Calculated properties

When Th3N4 in R-3m is calculated with r2SCANh, the calculated smallest direct gap is 2.83 eV.
When perovskite KMgF3 is calculated with r2SCANh, the calculated smallest direct gap is 9.73 eV.
When m-HfO2 (on the r2SCAN structure) is calculated with G₀W₀@r2SCAN, plus r2SCAN's shift by spin-orbit coupling, the calculated smallest direct gap is 6.26 eV. Experiment gives it a smallest direct gap of 5.61 eV (monoclinic, powder, 300 K, diffuse reflectance).
We ran QSGW with the vertex on cubic perovskite CsCaCl3 in Pm-3m (on the r2SCAN+rVV10 structure) and found that its calculated smallest direct gap is 9.10 eV.
When rock-salt SrTe in Fm-3m, cubic (on the r2SCAN+rVV10 structure) is calculated with G₀W₀@r2SCAN, the calculated smallest direct gap is 4.08 eV. In experiments on it, the smallest direct gap is 3.6 eV (optical spectroscopy).
When calcite-type FeBO3 (on the r2SCAN+U structure) is calculated with r2SCANh, the calculated smallest direct gap is 3.11 eV.
When CaCl2-type CaBr2 is calculated with PBE0, the calculated smallest direct gap is 6.57 eV.
When tetragonal γ-LiAlO2 is calculated with B3LYP, the calculated smallest direct gap is 6.91 eV.
When BiO(IO3) in Pca2_1, orthorhombic (on the r2SCAN+rVV10 structure) is calculated with G₀W₀@r2SCAN, the calculated smallest direct gap is 4.13 eV.
When ZrTe3O8 in Ia-3, cubic is calculated with LDA, the calculated smallest direct gap is 3.71 eV.
When monoclinic MoO2 is calculated with B3LYP, the calculated smallest direct gap is 0.78 eV.
We ran HISS on MnGeP2 in I-42d, tetragonal (on the r2SCAN structure) and found that its calculated smallest direct gap is 2.69 eV.
When monazite CePO4 is calculated with PBE+D3, the calculated smallest direct gap is 0.21 eV.
We ran r2SCANh on β-CdTeO3 and found that its calculated smallest direct gap is 3.88 eV.
When KGaSnSe4 in I222, orthorhombic (on the r2SCAN+rVV10 structure) is calculated with DD-RSH-CAM with spin-orbit coupling, the calculated smallest direct gap is 3.36 eV. Experimentally, KGaSnSe4 (γ, cubic, Pa-3) has a band gap of 2.1 eV.
We ran revPBE on NaFeO2 in Pna2_1, orthorhombic and found that its calculated smallest direct gap is 1.69 eV.
We ran r2SCAN0 on Sr(OH)2 in Pnma, orthorhombic and found that its calculated smallest direct gap is 7.20 eV.
When Pb3BiV3O12 in Cc, monoclinic (on the r2SCAN structure) is calculated with DD-RSH-CAM with spin-orbit coupling, the calculated smallest direct gap is 4.58 eV.
When K2CuIn3Se6 in C2/c, monoclinic (on the r2SCAN+rVV10 structure) is calculated with DD-RSH-CAM with spin-orbit coupling, the calculated smallest direct gap is 2.51 eV.
We ran G₀W₀@PBE on α-Zn3P2 in P42/nmc (on the r2SCAN structure) and found that its calculated smallest direct gap is 0.99 eV. Experimentally, it has a band gap of 1.5 eV (tetragonal, direct).
We ran B3LYP on chalcopyrite ZnSnAs2 (on the r2SCAN+rVV10 structure) and found that its calculated smallest direct gap is 0.90 eV. Measurements on it find a band gap of 0.7 eV (polycrystal, thermal gap from Arrhenius slope of high-temperature conductivity).
When K2ZnSn2Se6 in P4/ncc, tetragonal (on the r2SCAN+rVV10 structure) is calculated with r2SCANh, the calculated smallest direct gap is 2.54 eV.
We ran revTPSS on BaZnF4 in Cmc2_1, orthorhombic and found that its calculated smallest direct gap is 4.83 eV.
We ran HSE06 on hexagonal Na3Sb in P6_3/mmc, hexagonal and found that its calculated smallest direct gap is 0.98 eV. When it is measured, the band gap is 1.1 eV (α).